Calculated properties

the study of doping limits (r²SCAN+rVV10, against HSE06's band edges) predicts that Li8Ge2TeSe7 (Pm) has an EF − EV at the p-type doping limit of 0.84 eV, an n-type dopability limit below the conduction-band minimum (CBM) of 0.60 eV and a doping limit (lesser of n-type and p-type) of 0.60 eV.
r2SCAN predicts that the (010) surface of Nb11Mo6ReO48 (P1) has a γ_surf of 0.52 J m⁻².
r2SCAN gives Tl2Sc4Zr6N9 (P-3m1) a V/N of 13.5 Å^3/atom.
r²SCAN+rVV10 gives Ba4Sr3LaO8 (I4/mmm) an E_surf for the lowest-energy termination of the most easily formed face of 0.49 J m⁻².
r2SCAN gives the (0001) surface of A-type Dy2O3 a H2O adsorption energy (ΔE_ads) at a cationic metal or metalloid center of -0.68 eV, a NH3 adsorption energy (ΔE_ads) at a cationic metal or metalloid center of -0.68 eV and an adsorption energy difference (H2O minus NH3) at a metal or metalloid cation site of 0.00 eV.
PBEsol predicts that the (0001) surface of SrScHf2N4 (R-3m) has a γ_surf of 1.29 J m⁻².
r2SCAN gives LiNi5Sn3 (P6322) (remark: the magnetic order is undecided) a largest atomic magnetic moment of 0.20 μB, a μ_0M_s of 0.02 T, an absolute spin polarisation at the Fermi level of 6 % and an energy of the lowest non-ferromagnetic order relative to the ferromagnetic state of 0.0 meV per magnetic atom.
HSE06 gives K2Zn2ZrS5 (C2/m) a calculated smallest direct gap of 1.53 eV and a calculated band gap including spin-orbit coupling of 1.49 eV.
r²SCAN+U predicts that CaCeAlSiO6 (R3) (remark: the magnetic order is undecided) has a largest atomic magnetic moment of 0.95 μB, a μ_0M_s of 0.12 T and an energy of the lowest non-ferromagnetic order relative to the ferromagnetic state of 0.0 meV per magnetic atom.
HSE06 gives CoV(BO3)2 (R-3) a calculated smallest direct gap of 2.41 eV.
r²SCAN0 predicts that Ba31YO31N (R3m) has a mass per unit volume of 6.05 g cm⁻³ and an E_hull (compound itself excluded from the hull) of 27 meV/atom.
Experiment gives NdZnPO (trigonal rhombohedral bilayer triangular lattice, R-3m) a saturation moment per atom of 0.42 μB (single crystal, in a saturating field, magnetization). r2SCAN predicts that NdZnPO (P4/nmm) (remark: 4f moments left out) has a magnetic moment per atom of 0.00 μ_B/atom.